Computed values

Mo6SnS8 Chevrel phase, +0.8% uniaxial strain along [0001] by PET-MAD-S 1.6 (machine-learned potential) → volume per atom 19 A^3/atom [experiment: unstrained Mo6SnS8 (R-3): volume = 18.39 Å³/atom (diffraction)]
NbSi3C2Ge2 [No. 38] by PBEsol → volume per atom 16 A^3/atom
wurtzite cadmium monosulfide [No. 186] by r2SCAN+D3(BJ) → volume per atom 25 A^3/atom [experiment: volume = 25.12 Å³/atom (diffraction)]
CdMg [P-6m2] by LDA → volume per atom 20 A^3/atom [experiment: CdMg (Pmma): volume = 21.31 Å³/atom (diffraction)]
Sr4V3O10 [C2/m] by PBE+U → volume per atom 13 A^3/atom
Mo2F5 [C2/c] by PBEsol → volume per atom 12 A^3/atom
α-anhydrous cadmium sulfate by PET-OMat-S (machine-learned potential) → volume per atom 13 A^3/atom [experiment: volume = 12.12 Å³/atom (diffraction)]
TiSiC2 [No. 186], -2% biaxial strain in the (0001) plane by PBE → volume per atom 12 A^3/atom